formula & symmetry & case & theory & remark & theoretical electronic band gap [eV] & experiment \\
\hline
SnZnO$_{2}$ & P4mm & - & HSE06@PBE & - & 2.23 & - \\
Ta$_{5}$As$_{4}$ & I4/m & lattice fixed to that of Mo$_{5}$As$_{4}$ & PBE & - & 0.00 & - \\
W$_{2}$S$_{3}$Se & P3m1 & - & HSE06@PBE & - & 1.10 & - \\
Na$_{4}$AgCl$_{5}$ & Immm & biaxial ε$_{∥}$ = -1.5%, (001) plane & PBEsol & - & 2.56 & - \\
3C-SiC & F-43m & - & B3LYP & - & 3.06 & band gap 2.36 eV (3C, 298 K) \\
Fe2NiSi & F-43m & at 5 GPa & PBEsol & - & 0.00 & - \\
ZnAg & P4/mmm & shear strain of +1.5% between the [110] and [001] directions & TPSS & - & 0.00 & unstrained ZnAg (phase not stated): band gap 0 eV (metallic, no gap) \\
2H-WSe2 & P63/mmc & - & GW (G0W0@LDA) & doubtful & 1.19 & band gap 1.2 eV (indirect) \\
SiSn & R3m & - & PBE & - & 0.00 & - \\
indium fluoride & R$\bar{3}$c & - & PBE & - & 4.19 & band gap 8.2 eV \\
MgCu$_{3}$PdV$_{3}$ & P4mm & - & LDA & - & 0.00 & - \\
KLiSnN₂ & P4̄m2 & biaxial ε_∥ = -0.5%, (100) plane & HSE06@PBE & - & 1.56 & - \\
Co$_{2}$LaCeSi$_{2}$ & P4mm & - & r²SCAN & - & 0.00 & - \\
InGaN$_{2}$ & P3m1 & - & PBEsol & - & 0.41 & In0.5Ga0.5N (alloy, wurtzite, P63mc): band gap 1.75 eV (film, 295 K, optical absorption) \\
indium nitride & - & - & PBE0 & - & 1.46 & band gap 0.7 eV (wurtzite, 298 K, approximate) \\
Hg$_{2}$SSe & P3m1 & biaxial ε$_{∥}$ = +2.4%, (0001) plane & B3PW91 & - & 0.00 & - \\
orthorhombic chromium vanadate & - & - & HSE06 & not the ground state & 3.16 & band gap 2.62 eV (orthorhombic CrVO4-type (phase III), powder, 300 K, optical absorption) \\
Al$_{2}$GaInN$_{4}$ & P3m1 & - & AM05 & - & 0.96 & - \\
GaAlN$_{2}$ & P3m1 & -1.5% [1$\bar{1}$00] uniaxial strain, lateral dimensions fixed & PBE0@PBE & - & 4.69 & - \\
NbAlAs$_{2}$Br$_{2}$ & - & two-dimensional structure & HSE06@PBE & - & 1.06 & - \\
Sc2InN3 & I4/mmm & -1.5% biaxial strain in the (001) plane & HSE03 & - & 1.31 & - \\
CaK$_{2}$C$_{2}$O$_{6}$ & R$\bar{3}$m & +4.5% uniaxial deformation along [1$\bar{1}$00] & HSE06@PBE & - & 6.48 & - \\
MgCdTe2 & I-42d & +1% uniaxial strain along [001] & mBJ & - & 2.61 & - \\
Zn$_{2}$MgO$_{3}$ & P3m1 & -1% uniaxial deformation along [1$\bar{1}$00] & HSE06@PBE & - & 3.07 & Zn2MgO3 (alloy, P63mc): band gap 3.99 eV (film, optical transmission) \\